DFT results

Q: What does DFT-HSE06 give for Be2Si2C3 (R3m)?
A: The mean atomic volume is 9.0 A^3/atom.

Q: What does r2SCAN+U give for Ca2AgNi2V2O8(AsO4) (P21/c)?
A: The highest magnetic moment on any atom is 1.71 μ_B, the saturation magnetic polarisation Js is 0.00 T and the energy gain of the FM state over the most stable alternative spin configuration is -7 meV per magnetic atom.

Task: estimate the G0W0 from r2SCAN, with spin-orbit coupling where it matters, at 300 K result for Pd2HfS6 (R-3m) (start: r²SCAN, carriers: electrons).
Answer: n-type DOS effective mass md* at the G₀W₀ level 2.15 m_0

Q: What does DFT-r2SCAN give for AlVO4 (aluminium vanadate) (Imma)?
A: The magnetic moment is 0.00 μB per atom.

Q: What does DFT-r2SCAN give for Pt3Ge2 (Pnma)?
A: The mean atomic volume is 16.1 A^3/atom.
Experimentally, it has a volume of 15.83 Å³/atom (diffraction).

Task: estimate the DFT-r2SCAN result for ZnAlAsSe (R3m).
Answer: mean atomic volume 22.8 A^3/atom

Q: What does DFT-HSE06 give for P2O5 (diphosphorus pentoxide) (Fdd2)?
A: The calculated direct band gap is 7.63 eV.

Q: What does DFT-HSE06 give for RuBO3 (R-3c) (temperature: 300) (remark: without scattering by spins)?
A: The lattice contribution to the thermal conductivity at 300 K, maximum over all directions (Boltzmann transport, HSE06) is 56.37 W/(m K), the κL,avg (300 K, isotopically pure, BTE, HSE06) is 57.82 W/(m K), the lattice thermal conductivity κa at 300 K (Boltzmann transport, HSE06 hybrid functional) is 56.37 W/(m K), the phononic thermal conductivity κph parallel to the crystallographic b axis at 300 K from the BTE at the HSE06 level is 56.37 W/(m K) and the lattice thermal conductivity along the c axis at 300 K (BTE, HSE06) is 50.56 W/(m K).

Q: What does r2SCAN+rVV10 give for CsIn2SbAs (Pmmn)?
A: The G is 11 GPa and the Young modulus is 30 GPa.

Q: What does HISS give for chalcopyrite BeSiAs2 (I-42d)?
A: The calculated Eg (HISS) is 1.95 eV and the calculated HISS minimum direct gap minus fundamental gap is 0.00 eV.

Task: estimate the DFT-r2SCAN result for TiNb4MoSn2 (Pm).
Answer: Fermi-surface variation of the superconducting energy gap Δ calculated with r2SCAN 44 %, coherence length ξ of the defect-free superconductor 12 nm, defect-free London length λL with the r2SCAN functional 92 nm, r2SCAN product λ⟨ω²⟩ of EPC constant and mean square phonon frequency 349 meV² and α²F-weighted log-average phonon energy from r2SCAN 14.5 meV

Q: What does DFT-r2SCAN give for ternary skutterudite Ge3Ir2Se3?
A: The bulk modulus K is 120 GPa.

Q: What does DFT-r2SCAN give for the PbLa10S16(1 1 0) surface (P-4)?
A: The surface energy γ is 0.60 J/m^2.

Task: estimate the BSE on r2SCAN result for Al5O6(NO2)(OH)2 (P-1) (element: N).
Answer: BSE depth of the lowest-energy N K-edge XAS peak below the CBM 7.2 eV and linear dichroism at the N 1s absorption edge 22.02 Mb

Task: estimate the r2SCAN+rVV10 result for Ba6HfTe4S6 (P-3).
Answer: calculated band gap 0.10 eV

Task: estimate the DFT-r2SCAN result for the Li3Pd2Tl4(01-12) surface (P-3m1).
Answer: surface energy γ 0.50 J/m^2